Simulation summary

HSE06 run on monoclinic As2O3 (space group P21) finished: computed energy band gap = 4.31 eV; vs observed: As2O3 (monoclinic, P21/c): band gap 4.0 eV
r2SCAN run on rhombohedral AlAuZn2Se4 (space group R-3m) finished: shear modulus = 22 GPa, E = 60 GPa
r2SCAN run on PbAu2O4 (space group I41/a), (211) surface (remark: may be polar) finished: surface energy = 1.02 J m-2
r2SCAN+U run on Ni18ThO20 (space group P4/nmm) finished: site magnetic moment (max.) = 1.66 μ_B, saturation magnetisation μ_0M_s = 0.00 T, energy of the lowest non-ferromagnetic order relative to the ferromagnetic state = -107 meV per magnetic atom
PBEsol run on cubic Ni2WTa3N (space group Fd-3m) finished: ρ = 15.41 g cm⁻³, E_compound − E_competing phases = -23 meV per atom, N(EF) = 0.26 per eV per atom
r2SCAN run on Ba5Zn2(BO3)4F2 (space group C2/c) finished: K0 = 70 GPa
HSE06 run on orthorhombic AuRbSe (space group Cmcm) finished: computed energy band gap = 2.66 eV
r2SCAN run on cubic Cs2B6H6 (space group Fm-3m) finished: K0 = 14 GPa
r2SCAN run on tetragonal Fe11YSi (space group P4/nmm) finished: computed energy band gap = 0.00 eV
r2SCAN run on rhombohedral AlBe3CuO5 (space group R-3m), (01-12) facet finished: surface energy = 1.46 J m-2
an estimate of Ce³⁺'s light (PBEsol ΔSCF and a learned potential's force constants) run on monoclinic AlCaLi2NaSiN4 (space group Pc) finished: estimated Ce³⁺ Stokes shift = 0.19 eV, predicted full width at half maximum of each of the two Ce³⁺ emission sub-bands at 300 K = 183 meV
r2SCAN run on Bi7SbO12 (space group P1) finished: ΔHf = -1.29 eV/atom
r2SCAN run on rhombohedral HfVP3O12 (space group R-3) finished: computed energy band gap = 1.86 eV
r2SCAN run on rhombohedral TaLiO2 (space group R3m) finished: mean atomic volume = 9.9 Å³ per atom
r2SCAN run on cubic ordered Na0.5Li1.5O (space group Ia-3), (111) facet finished: IP = 3.75 eV
r2SCAN+rVV10 run on hexagonal CoTh (space group P63/mmc) finished: shear modulus = 22 GPa, E = 62 GPa